In3AsSb2 (space group Imm2, No. 44), (010) face, thickness t = 20.7 Å by PBE0+D3(BJ) → calculated lowest direct bandgap 1.129 eV
TiGeO4 (space group Cmmm, No. 65), (010) face, thickness t = 12.9 Å by revPBE → calculated lowest direct bandgap 1.433 eV
GaAlN2 (space group Pmn21), (100) surface, 4.8 Å film by HSE06@PBE → calculated lowest direct bandgap 2.745 eV
galena (lead(II) sulfide) (space group Fm-3m, No. 225), (110) face, thickness t = 4.2 Å by HSE06 → calculated lowest direct bandgap 2.628 eV [measured: bulk PbS (rocksalt, Fm-3m): smallest direct gap 0.41 eV (300 K, direct)]
ordered PbS0.75Se0.25 (space group R-3m, No. 166), (11-20) face, thickness t = 6.4 Å by PBE (remark: doubtful: the gap is so narrow that the bands may be crossed or inverted) → calculated lowest direct bandgap 0.147 eV
Li2NbBiO6 (space group R-3), (11-20) surface, 10.4 Å film by HSE03 → calculated lowest direct bandgap 2.098 eV
Pb2PF (space group R-3m, No. 166), (11-20) face, thickness t = 8.3 Å by r2SCAN → calculated lowest direct bandgap 0.657 eV
CsBaI3 (space group Pnma, No. 62) by PBE0@PBE → calculated lowest direct bandgap 5.505 eV
α-cristobalite silica (space group P41212, No. 92), (001) face, thickness t = 8.5 Å by r2SCAN+rVV10 → calculated lowest direct bandgap 4.379 eV [measured: bulk SiO2 (P42/mnm): optical gap 8.75 eV (single crystal, 290 K, optical absorption threshold)]
SnGeBi4Te8 (space group C2/m, No. 12) by r2SCAN → calculated lowest direct bandgap 0.774 eV
ordered In0.5Ga0.5S (space group P63mc, No. 186), 2D form, 2-layer-thick film by HSE06@PBE → calculated lowest direct bandgap 2.306 eV
antifluorite magnesium germanide (space group Fm-3m, No. 225), (111) face, thickness t = 3.7 Å by HSE06@PBE → calculated lowest direct bandgap 1.098 eV [measured: bulk Mg2Ge (Fm-3m): smallest direct gap 1.64 eV]
Li3LaBi2, (10-10)-oriented film, ca. 12 Å thick by HSE06 (remark: doubtful: the step to a band edge, which was taken from another method's bands, may not hold here) → calculated lowest direct bandgap 0.492 eV
ordered GeS0.2Te0.8 (space group Cm, No. 8), (010) face, thickness t = 8.3 Å by HSE06 → calculated lowest direct bandgap 1.356 eV
t-zirconium dioxide, (100) face, thickness t = 9.0 Å by HSE06@PBE → calculated lowest direct bandgap 4.968 eV [measured: ZrO2 (tetragonal, P42/nmc): smallest direct gap 5.87 eV (film, nanostructure, 5 nm layers in Al2O3 nanolaminate, Al2O3 absorption subtracted, optical transmission and reflection)]
titanium trisulfide (space group P21/m, No. 11), 2D form, number of layers: 1 by HSE06 → calculated lowest direct bandgap 1.141 eV [measured: bulk TiS3 (P21/m): band gap 1.3 eV]
B4N3P (space group R-3m), sheet, 5 layers by r2SCAN+D3(BJ) → calculated lowest direct bandgap 3.315 eV
GaAl2NP2 (space group I-4m2, No. 119), (100) face, thickness t = 3.7 Å by HSE06@PBE → calculated lowest direct bandgap 2.281 eV
NaLiSe (space group F-43m, No. 216), (110) face, thickness t = 9.2 Å by HSE06@PBE (remark: doubtful: the cells may differ in a second way, such as a distortion that only some of them made, so their differences needn't come from the stated change) → calculated lowest direct bandgap 3.154 eV
CaH2O2 (space group P-3m1, No. 164), 2D form, 2-layer-thick film by r2SCAN+D3(BJ) → calculated lowest direct bandgap 4.479 eV
In3P2Sb (space group Imm2, No. 44), (010) face, thickness t = 6.4 Å by HSE06 → calculated lowest direct bandgap 1.230 eV
ordered Sn0.25Si0.25Ge0.5 (space group I-42d, No. 122), (110) face, slab thickness 8.4 Å, H-passivated by HSE06@PBE → calculated lowest direct bandgap 1.724 eV
sodium lanthanum oxide (space group R-3m, No. 166), (11-20) face, thickness t = 7.2 Å by PBE+D3(BJ) → calculated lowest direct bandgap 2.539 eV
GeSn2N4 (space group P21/m) by HSE06@PBE → calculated lowest direct bandgap 1.811 eV